Simulation summary

Compound & Space group & Theory & Result & experiment \\
\hline
MgYRh4 & F-43m & PET-OMAD-S (machine-learned potential) & polycrystalline shear modulus in the Voigt-Reuss-Hill approximation 69.45 GPa; VRH Young's modulus 182.7 GPa; c11 235.3 GPa; c12 130.0 GPa; c44 83.58 GPa; Poisson's ratio νH in the Hill approximation 0.316 & - \\
Au2CaSr & Fm-3m & PET-MAD-S 1.6 (machine-learned potential) & polycrystalline shear modulus in the Voigt-Reuss-Hill approximation 21.26 GPa; VRH Young's modulus 55.39 GPa; c11 77.49 GPa; c12 31.46 GPa; c44 20.17 GPa; Poisson's ratio νH in the Hill approximation 0.303 & - \\
MgYCu2 & Fm-3m & PET-MAD-S 1.6 (machine-learned potential) & polycrystalline shear modulus in the Voigt-Reuss-Hill approximation 27.45 GPa; VRH Young's modulus 72.18 GPa; c11 94.85 GPa; c12 49.99 GPa; c44 31.41 GPa; Poisson's ratio νH in the Hill approximation 0.315 & - \\
Sn4SSe2Te & R3m & PET-MAD-S 1.6 (machine-learned potential) & polycrystalline shear modulus in the Voigt-Reuss-Hill approximation 15.64 GPa; VRH Young's modulus 39.70 GPa; c11 69.92 GPa; c12 22.45 GPa; c13 23.13 GPa; c33 23.98 GPa & - \\
InAlPd4Sc6 & I4/mmm & PET-OMat-S (machine-learned potential) & polycrystalline shear modulus in the Voigt-Reuss-Hill approximation 34.58 GPa; VRH Young's modulus 92.14 GPa; c11 151.2 GPa; c12 54.61 GPa; c13 80.37 GPa; c33 99.51 GPa & - \\
Cu2SiS2Se & Imm2 & PBEsol & polycrystalline shear modulus in the Voigt-Reuss-Hill approximation 35.18 GPa; VRH Young's modulus 92.97 GPa; Poisson's ratio νH in the Hill approximation 0.321; longitudinal acoustic velocity (polycrystalline average) 5.425 km s⁻¹; S-wave velocity of the polycrystalline material 2.784 km s⁻¹ & - \\
Au2Pt3 & P-3m1 & PET-OMAD-S (machine-learned potential) & polycrystalline shear modulus in the Voigt-Reuss-Hill approximation 41.51 GPa; VRH Young's modulus 117.4 GPa; c11 344.1 GPa; c12 199.1 GPa; c13 171.7 GPa; c33 283.1 GPa & - \\
GaAlFe & Fdd2 & PBEsol & polycrystalline shear modulus in the Voigt-Reuss-Hill approximation 89.31 GPa; VRH Young's modulus 225.7 GPa; Γ-point frequency of the computational cell's topmost phonon branch 413.1 cm^-1; energy relative to the composition-weighted average of FeAl2 and FeGa2 in their Fddd forms -25.72 meV per atom; Poisson's ratio νH in the Hill approximation 0.264; longitudinal acoustic velocity (polycrystalline average) 6.429 km s⁻¹ & - \\
Al2Mo & Cmmm & PET-OMat-S (machine-learned potential) & polycrystalline shear modulus in the Voigt-Reuss-Hill approximation 75.85 GPa; VRH Young's modulus 192.4 GPa; Poisson's ratio νH in the Hill approximation 0.268; longitudinal acoustic velocity (polycrystalline average) 6.644 km s⁻¹; S-wave velocity of the polycrystalline material 3.738 km s⁻¹; Debye temperature (elastic) 498.9 K & - \\
Ti4As4Te3Se & C2 & PET-MAD-S 1.6 (machine-learned potential) & polycrystalline shear modulus in the Voigt-Reuss-Hill approximation 54.84 GPa; VRH Young's modulus 132.6 GPa; Γ-point frequency of the computational cell's topmost phonon branch 288.6 cm^-1; energy relative to the composition-weighted average of TiAsTe and TiAsSe in their Immm forms 11.42 meV per atom; Poisson's ratio νH in the Hill approximation 0.209; longitudinal acoustic velocity (polycrystalline average) 4.755 km s⁻¹ & - \\
YScN2 & P4mm & PET-OMat-S (machine-learned potential) & polycrystalline shear modulus in the Voigt-Reuss-Hill approximation 127.3 GPa; VRH Young's modulus 304.3 GPa; c11 341.5 GPa; c12 73.53 GPa; c13 85.53 GPa; c33 325.4 GPa & - \\
magnesium silver antimonide & P63mc & PET-OMAD-S (machine-learned potential) & polycrystalline shear modulus in the Voigt-Reuss-Hill approximation 7.16 GPa; VRH Young's modulus 20.71 GPa; c11 87.12 GPa; c12 85.84 GPa; c13 37.22 GPa; c33 96.90 GPa & MgAgSb (I-4c2): Young's modulus 55 GPa (polycrystal, nanostructure, indentation) \\
Si3Ge2Sn & P3m1 & GFN1-xTB (tight binding) & polycrystalline shear modulus in the Voigt-Reuss-Hill approximation 33.02 GPa; VRH Young's modulus 86.00 GPa; c11 119.7 GPa; c12 49.97 GPa; c13 43.38 GPa; c33 139.3 GPa & - \\
low cristobalite (silicon dioxide) & - & PET-OMAD-S (machine-learned potential) & polycrystalline shear modulus in the Voigt-Reuss-Hill approximation 37.50 GPa; VRH Young's modulus 54.47 GPa; c11 49.04 GPa; c12 2.77 GPa; c13 -8.83 GPa; c33 39.86 GPa & shear modulus 39.1 GPa (low cristobalite), Young's modulus 65 GPa (low cristobalite, 296 K), C11 59.4 GPa (single crystal, Brillouin scattering), C12 3.8 GPa (Brillouin scattering), C13 -4.4 GPa (single crystal, Brillouin scattering), C33 42.4 GPa (single crystal, Brillouin scattering) \\
Al2Zn2MgBa & P-3m1 & MACE-MPA-0 (machine-learned potential) & polycrystalline shear modulus in the Voigt-Reuss-Hill approximation 22.19 GPa; VRH Young's modulus 56.50 GPa; c11 87.30 GPa; c12 30.12 GPa; c13 22.05 GPa; c33 59.40 GPa & - \\
Al4BAs5 & R3m & PET-OMAD-S (machine-learned potential) & polycrystalline shear modulus in the Voigt-Reuss-Hill approximation 39.80 GPa; VRH Young's modulus 101.5 GPa; c11 128.9 GPa; c12 48.78 GPa; c13 40.98 GPa; c33 159.3 GPa & - \\
Pd2Pt2Al & C2/m & EAM (force field) & polycrystalline shear modulus in the Voigt-Reuss-Hill approximation 58.05 GPa; VRH Young's modulus 160.5 GPa; Poisson's ratio νH in the Hill approximation 0.382; longitudinal acoustic velocity (polycrystalline average) 4.647 km s⁻¹; S-wave velocity of the polycrystalline material 2.029 km s⁻¹; Debye temperature (elastic) 277.6 K & - \\
Bi4LuYLi6 & C2/m & PBEsol & polycrystalline shear modulus in the Voigt-Reuss-Hill approximation 30.13 GPa; VRH Young's modulus 72.89 GPa; Poisson's ratio νH in the Hill approximation 0.210; longitudinal acoustic velocity (polycrystalline average) 3.356 km s⁻¹; S-wave velocity of the polycrystalline material 2.034 km s⁻¹; Debye temperature (elastic) 240.0 K & - \\
ZnCu2GeSe2STe & P1 & PET-MAD-S 1.6 (machine-learned potential) & polycrystalline shear modulus in the Voigt-Reuss-Hill approximation 28.04 GPa; VRH Young's modulus 73.22 GPa; Γ-point frequency of the computational cell's topmost phonon branch 302.6 cm^-1; energy relative to the composition-weighted average of Cu2ZnGeS3Te and Cu2ZnGeSe3Te in their Cm forms 3.118 meV per atom; Poisson's ratio νH in the Hill approximation 0.306; longitudinal acoustic velocity (polycrystalline average) 4.289 km s⁻¹ & - \\
Ti6In2O & P4/mmm & MACE-MPA-0 (machine-learned potential) & polycrystalline shear modulus in the Voigt-Reuss-Hill approximation 51.04 GPa; VRH Young's modulus 134.8 GPa; c11 168.7 GPa; c12 102.2 GPa; c13 110.9 GPa; c33 145.7 GPa & - \\
ScZrV2P2 & I4mm & PET-OMAD-S (machine-learned potential) & polycrystalline shear modulus in the Voigt-Reuss-Hill approximation 74.05 GPa; VRH Young's modulus 191.5 GPa; c11 208.3 GPa; c12 169.7 GPa; c13 83.40 GPa; c33 298.0 GPa & - \\
B2 caesium iodide & - & r²SCAN & polycrystalline shear modulus in the Voigt-Reuss-Hill approximation 7.47 GPa; VRH Young's modulus 18.62 GPa; c11 24.20 GPa; c12 6.21 GPa; c44 6.60 GPa & shear modulus 7.1 GPa (cubic, 293 K, polycrystalline average calculated from single-crystal elastic data), Young's modulus 18 GPa, C11 24.5 GPa (single crystal, 293 K, ultrasonic), C12 6.61 GPa (CsCl type, single crystal, 298 K), C44 6.24 GPa (single crystal, 300 K) \\
AuCa2O2Br & R-3m & LDA & polycrystalline shear modulus in the Voigt-Reuss-Hill approximation 25.80 GPa; VRH Young's modulus 69.12 GPa; c11 110.5 GPa; c12 57.87 GPa; c13 45.64 GPa & - \\
YScAlN3 & P3m1 & PET-OMAD-S (machine-learned potential) & polycrystalline shear modulus in the Voigt-Reuss-Hill approximation 117.5 GPa; VRH Young's modulus 293.9 GPa; c11 363.1 GPa; c12 129.2 GPa; c13 91.46 GPa; c33 415.6 GPa & - \\
AlCuCo2 & I4/mmm & PET-OMat-S (machine-learned potential) & polycrystalline shear modulus in the Voigt-Reuss-Hill approximation 62.70 GPa; VRH Young's modulus 166.1 GPa; c11 217.2 GPa; c12 144.3 GPa; c13 133.4 GPa; c33 178.2 GPa & - \\
W2SrSi2C & P4/mmm & MACE-MPA-0 (machine-learned potential) & polycrystalline shear modulus in the Voigt-Reuss-Hill approximation 75.66 GPa; VRH Young's modulus 193.8 GPa; c11 317.8 GPa; c12 127.3 GPa; c13 76.04 GPa; c33 192.6 GPa & - \\
MoNbHfN3 & P312 & PET-OMat-S (machine-learned potential) & polycrystalline shear modulus in the Voigt-Reuss-Hill approximation 154.1 GPa; VRH Young's modulus 391.5 GPa; c11 414.5 GPa; c12 173.1 GPa; c13 202.2 GPa; c33 625.3 GPa & - \\
IrMoNb2 & Fm-3m & PET-OMAD-S (machine-learned potential) & polycrystalline shear modulus in the Voigt-Reuss-Hill approximation 72.33 GPa; VRH Young's modulus 196.7 GPa; c11 310.6 GPa; c12 194.8 GPa; c44 83.91 GPa; Poisson's ratio νH in the Hill approximation 0.360 & - \\
half-Heusler PtHfGe & - & PET-MAD-S 1.6 (machine-learned potential) & polycrystalline shear modulus in the Voigt-Reuss-Hill approximation 54.25 GPa; VRH Young's modulus 145.7 GPa; c11 201.9 GPa; c12 130.3 GPa; c44 71.65 GPa; Poisson's ratio νH in the Hill approximation 0.343 & - \\
Ba3Se2Te & P-3m1 & PET-OMAD-S (machine-learned potential) & polycrystalline shear modulus in the Voigt-Reuss-Hill approximation 19.29 GPa; VRH Young's modulus 48.93 GPa; c11 59.22 GPa; c12 19.82 GPa; c13 26.73 GPa; c33 51.59 GPa & - \\
ZnCdMg2Te2Se2 & Pmm2 & PET-MAD-S 1.6 (machine-learned potential) & polycrystalline shear modulus in the Voigt-Reuss-Hill approximation 18.20 GPa; VRH Young's modulus 47.93 GPa; Γ-point frequency of the computational cell's topmost phonon branch 279.9 cm^-1; energy relative to the composition-weighted average of Mg2CdZnTe4 and Mg2CdZnSe4 in their Pmm2 forms 20.49 meV per atom; Poisson's ratio νH in the Hill approximation 0.317; longitudinal acoustic velocity (polycrystalline average) 3.861 km s⁻¹ & - \\
Zn4CdS3Se2 & R3m & PET-OMAD-S (machine-learned potential) & polycrystalline shear modulus in the Voigt-Reuss-Hill approximation 26.95 GPa; VRH Young's modulus 71.16 GPa; c11 102.2 GPa; c12 50.31 GPa; c13 40.63 GPa; c33 128.2 GPa & - \\